Within HSE06, W3Cu2 (space group #139) is found to have a compression modulus of 240 GPa.
Within TM, Sr4SbTe2Cl (space group I4/mmm) is found to have a ΔHf of -1.72 eV atom⁻¹.
Within r2SCAN, tetragonal double perovskite Sr2GaSbO6 is found to have a ΔHf of -2.47 eV atom⁻¹.
Within r2SCANh, LiO2Cl (space group Cmcm) is found to have a theoretical Eg of 4.10 eV.
Within OFR2, MgZr3N (space group #47) (pressurized to 12 GPa) is found to have a volume per atom of 17.0 A^3/atom.
NiAg5 (space group #65) (+0.75% (001) biaxial strain) was studied in r2SCAN, where its volume per atom equals 16.2 A^3/atom.
Rb2PdAsP (space group #11) was studied in LDA, where its theoretical Eg equals 0.82 eV.
CuAg2SbTe4 (space group Cmmm) was studied in MS0, where its ΔHf equals -0.04 eV atom⁻¹.
Within PBEsol, CsRbAgSb (space group Ama2) (remark: without LO-TO splitting) is found to have an ω_max(Γ) of 193 cm-1.
Within r2SCAN, InAlBP3 (space group #31) is found to have a ΔHf of -0.31 eV atom⁻¹.
Within HSE06, Ta2CO (space group #123) is found to have an electronic density of states near the Fermi level (within about 0.2 eV) of 0.342 states/eV per atom, an average electron speed at the Fermi level of 7.779 10⁵ m/s, a C11 of 406.4 GPa, a C12 of 442.6 GPa, a C13 of 98.07 GPa and a C33 of 801.2 GPa.
Within HSE06, ordered MoSe1.75S0.25 (space group #8) is found to have a theoretical Eg of 0.00 eV.
cubic Cs2NaAlF6 (space group #225) (-1% (001) biaxial strain) was studied in PBEsol, where its softest optical mode frequency at q = 0 (negative if unstable) equals 81.42 cm-1.
Within r2SCAN, ZrV3B8 (space group #191) is found to have a ΔHf of -0.82 eV atom⁻¹.
NiSn (space group #194) (-1.5% [0001] uniaxial strain) was studied in LDA, where its volume per atom equals 16.3 A^3/atom. When unstrained NiSn (P63/mmc) is measured, the volume is 18.18 Å³/atom (diffraction).
CuAlI4 (space group #82) was studied in LDA+U, where its theoretical Eg equals 2.87 eV.
Within PET-OMat-S (machine-learned potential), In5GaP5As (space group #156) (-2% (11-20) biaxial strain) is found to have a volume per atom of 25.3 A^3/atom.
Within rVV10, Al4BiSb3 (space group #107) is found to have a volume per atom of 28.6 A^3/atom.
Sc4Nb4Sn3Ge (space group #107) was studied in PBEsol, where its softest optical mode frequency at q = 0 (negative if unstable) equals 80.09 cm-1.
HfFe5 (space group F-43m) was studied in PBEsol, where its ΔHf equals -0.16 eV atom⁻¹.
Mg2Zr2Ga (space group #139) was studied in PBEsol, where its ΔHf equals -0.25 eV atom⁻¹.
Mo2SSeTe2 (space group #160) was studied in TASK, where its electron effective mass equals 0.81 m_e.
Within r2SCAN+SOC, Ca2C3 (space group #12) (remark: doubtful: it includes the strain energy of another functional's geometry) is found to have a ΔHf of -0.35 eV atom⁻¹.
In4PAs2Sb (space group #121) was studied in PBEsol, where its ΔHf equals -0.16 eV atom⁻¹.
Within HSE06, BeZn3Te4 (space group #121) (+2% (001) biaxial strain) is found to have a theoretical Eg of 2.54 eV.
Within LDA, TaV2S6 (space group #148) is found to have a theoretical Eg of 0.00 eV.
Within rSCAN, Nb2Si (space group P63/mmc) is found to have an electronic density of states near the Fermi level (within about 0.2 eV) of 0.817 states/eV per atom.
CaLa2ZrO6 (space group #148) was studied in optB88-vdW, where its ΔHf equals -3.70 eV atom⁻¹.
AuIn (space group #141) was studied in LDA, where its electronic density of states near the Fermi level (within about 0.2 eV) equals 0.396 states/eV per atom and its average electron speed at the Fermi level equals 10.11 10⁵ m/s.
infinite-layer CaFeO2 (space group #123) (cell parameters taken from CaCuO2) was studied in WC, where its electronic density of states near the Fermi level (within about 0.2 eV) equals 0.465 states/eV per atom, its average electron speed at the Fermi level equals 3.645 10⁵ m/s, its near-EF spin polarization equals -59.10 % and its largest atomic spin magnetic moment equals 2.636 μ_B.
Within r2SCAN, RbBrF2 (space group #194) is found to have a volume per atom of 27.0 A^3/atom.
InAl2N3 (space group #164) (pressurized to 3 GPa) was studied in PBEsol, where its volume per atom equals 9.6 A^3/atom.